First-principles data

PBEsol gives neutral V_Sn in URuSn (P31m) (supercell size: 27 atoms) a density of states within about 0.4 eV of the Fermi energy of 1.918 states/eV per atom, a spin polarization near the Fermi level of 51.60 %, a total magnetization of the cell of 11.67 Bohr magnetons and a maximum local spin moment of 1.510 Bohr magnetons.
r2SCAN+rVV10 gives Li_Si in Hf₅Si₃ (P6₃/mcm) (1 out of 12) a density of states within about 0.4 eV of the Fermi energy of 0.492 states/eV per atom.
LDA predicts that I substituting for Te (site 1 of 4) in WTiMo2Te8 (P-6m2) (1 in 24) has a density of states within about 0.4 eV of the Fermi energy of 0.404 states/eV per atom.
optB86b-vdW gives neutral V_Ca (site 2 of 4) in Ca₇Sn₂GeN₂ (Cmmm) (supercell size: 24 atoms) a density of states within about 0.4 eV of the Fermi energy of 0.361 states/eV per atom.
PBEsol predicts that neutral Al_Y in Y₂Ni₄AlSi₃ (P4̄m2) (supercell size: 30 atoms) has a density of states within about 0.4 eV of the Fermi energy of 0.564 states/eV per atom.
r2SCAN predicts that neutral Ga_Y in Y₂PtCu₄Ga₃ (P4̄m2) (supercell size: 30 atoms) has a density of states within about 0.4 eV of the Fermi energy of 0.449 states/eV per atom.
HSE06 gives neutral V_O (next to 2 Ni and 2 Zn) in NiZn₂O₄ (Imma) (supercell size: 28 atoms) a density of states within about 0.4 eV of the Fermi energy of 0.016 states/eV per atom, a total magnetization of the cell of 2 Bohr magnetons and a maximum local spin moment of 0.802 Bohr magnetons.
r2SCAN+SOC predicts that HfTi₂Cu₃Ga₃ (Amm2) has a density of states within about 0.4 eV of the Fermi energy of 0.470 states/eV per atom and a formation energy referenced to the P6̄2m phases of HfCuGa and TiCuGa of 3.999 meV/atom.
vdW-DF-cx predicts that L12 NbRh₃ has a density of states within about 0.4 eV of the Fermi energy of 0.616 states/eV per atom.
SG4 predicts that neutral Cr_Si in Cr₅MnSi₂ (P4̄m2) (supercell size: 32 atoms) has a density of states within about 0.4 eV of the Fermi energy of 0.849 states/eV per atom.
HSE06 gives CsCuF₃ (I4/mcm) a density of states within about 0.4 eV of the Fermi energy of 0.145 states/eV per atom.
vdW-DF-cx gives ScNi₄Ga (F4̄3m) a density of states within about 0.4 eV of the Fermi energy of 0.760 states/eV per atom.
optB86b-vdW predicts that neutral Ge_Ir (10-fold site) in TiIrGe (P6̄2c) (supercell size: 36 atoms) has a density of states within about 0.4 eV of the Fermi energy of 0.521 states/eV per atom.
PBEsol predicts that MnCo₅ (Amm2) (remark: doubtful) has a density of states within about 0.4 eV of the Fermi energy of 1.319 states/eV per atom, a spin polarization near the Fermi level of -7.44 % and a maximum local spin moment of 1.407 Bohr magnetons.
r2SCAN gives Ge_Al in Sr₃Pt₄Al₄ (I4̄2m) (1 out of 12) a density of states within about 0.4 eV of the Fermi energy of 0.402 states/eV per atom.
v2-sregTM gives Al_Ge (site 2 of 4) in Zr₂CuGe₄ (Cmcm) (12.5% Al substitution) a density of states within about 0.4 eV of the Fermi energy of 0.339 states/eV per atom.
HSE06 gives Hf₂TiSi₂ (P4/mbm) a density of states within about 0.4 eV of the Fermi energy of 0.561 states/eV per atom.
When HoIn3 (Pm-3m) is measured, the ordered moment is 9 μB (for Ho, ground-state magnetic structure). r2SCAN gives HoIn₃ (Pm3̄m) a density of states within about 0.4 eV of the Fermi energy of 1.216 states/eV per atom, a spin polarization near the Fermi level of -70.80 % and a maximum local spin moment of 3.907 Bohr magnetons.
r2SCAN gives NaCl-type indium(III) antimonide a density of states within about 0.4 eV of the Fermi energy of 0.558 states/eV per atom.
HSEsol gives a neutral Ag-on-Al antisite in Ca5Ag2Al (Fmmm) (32-atom cell) a density of states within about 0.4 eV of the Fermi energy of 0.532 states/eV per atom.
r2SCAN gives Ge substituting for Al (14-fold site) in V2Al3 (C2/m) (11.1% Ge) (remark: doubtful: the average over energy may be far from the value at the Fermi level itself, and can even change the other way) a density of states within about 0.4 eV of the Fermi energy of 0.428 states/eV per atom.
vdW-DF2 predicts that neutral Mo_Nb in NbW₄Mo₅ (P4/mmm) (supercell size: 40 atoms) has a density of states within about 0.4 eV of the Fermi energy of 0.550 states/eV per atom.
PBEsol gives neutral V_N (next to 6 Ti) in Zr₂Ti₂CrN₅ (R3m) (supercell size: 40 atoms) a density of states within about 0.4 eV of the Fermi energy of 0.385 states/eV per atom, a spin polarization near the Fermi level of -3.68 %, a total magnetization of the cell of 7.373 Bohr magnetons and a maximum local spin moment of 1.935 Bohr magnetons.
r2SCAN gives Cr_Ge in dinickel germanide (Ni₂Ge) (P6₃/mmc) (1 out of 12) a density of states within about 0.4 eV of the Fermi energy of 0.606 states/eV per atom, a spin polarization near the Fermi level of 6.16 %, a total magnetization of the cell of 4.169 Bohr magnetons and a maximum local spin moment of 3.009 Bohr magnetons.
r2SCAN gives a neutral Ni vacancy (10-fold site) in TiNi12 (I4/mmm) (26-atom cell) a density of states within about 0.4 eV of the Fermi energy of 1.226 states/eV per atom, a spin polarization near the Fermi level of -60.93 %, a total magnetization of the cell of 12.52 Bohr magnetons and a maximum local spin moment of 0.724 Bohr magnetons.
r2SCAN predicts that Ni substituting for Al in Fe2CoAl4 (I4/mmm) (1 in 16) (remark: doubtful: the average over energy may be far from the value at the Fermi level itself, and can even change the other way) has a density of states within about 0.4 eV of the Fermi energy of 0.843 states/eV per atom.
rVV10 predicts that Sn_Hf in hafnium tritelluride (HfTe₃) (P2₁/m) (12.5% Sn substitution) (remark: doubtful) has a density of states within about 0.4 eV of the Fermi energy of 0.438 states/eV per atom.
rev-vdW-DF2 predicts that a neutral Al-on-Rh antisite in Hf2TiRh2NiAl3 (Amm2) (27-atom cell) has a density of states within about 0.4 eV of the Fermi energy of 0.472 states/eV per atom.
HSE06 gives ordered Ta₀.₅Nb₀.₅W₃ (P4/mmm) a density of states within about 0.4 eV of the Fermi energy of 0.336 states/eV per atom.
HSE12 predicts that Mo substituting for Co in Ta2Co (I4/mcm) (1 in 8) (remark: doubtful: the cell isn't fully relaxed) has a density of states within about 0.4 eV of the Fermi energy of 0.569 states/eV per atom.
optB88-vdW predicts that neutral V_Te (site 2 of 3) in Ti₅Te₈ (C2/m) (supercell size: 26 atoms) has a density of states within about 0.4 eV of the Fermi energy of 0.942 states/eV per atom.
LDA predicts that Sr₃PdP₄ (Immm) has a density of states within about 0.4 eV of the Fermi energy of 0.323 states/eV per atom.